According to DD-RSH-CAM, C6H2F4O2 (P21/c) has a theoretical E_g of 6.71 eV.

According to r2SCAN+D3(BJ), Sb8Se9 (R-3m) (+2% biaxial strain in the (0001) plane) has a theoretical E_g of 0.00 eV.

According to HSE06, C26H18N4Ni (Cmc2_1) (external pressure of 3 GPa) has a theoretical E_g of 1.97 eV.

According to EV93, TiRhCoTl (F-43m) has a theoretical E_g of 0.00 eV.

At the PBE0 level, ZrTiO4 (Pmmm) (-2.4% uniaxial strain along [010]) shows a theoretical E_g of 4.20 eV. Experiment gives unstrained ZrTiO4 (alloy, Pbcn) a band gap of 3.65 eV (diffuse reflectance at room temperature).

At the rSCAN level, Hf3Ge2 (P4/mbm) ((001) in-plane biaxial strain of -1.2%) shows a theoretical E_g of 0.00 eV. When unstrained Hf3Ge2 (P4/mbm) is measured, the band gap is 0 eV (metallic, no gap).

At the HSE06 level, Cr6N (P-31m) shows a theoretical E_g of 0.00 eV.

According to PBEsol, In4Al2Sb3As3 (P-4m2) ((001) in-plane biaxial strain of -2.4%) has a theoretical E_g of 0.00 eV.

According to PBEsol+DMFT, W3TiC2Ge2 (P3m1) has a theoretical E_g of 0.00 eV.

According to HSE06, KLiNb2S6 (R3) has a theoretical E_g of 1.87 eV.

According to PBEsol+DMFT, ScNi7O12 (Im-3) has a theoretical E_g of 0.00 eV.

At the HSE06 level, MgCd2Te3 (C2) (+4.5% shear strain between [100] and [010]) shows a theoretical E_g of 1.48 eV.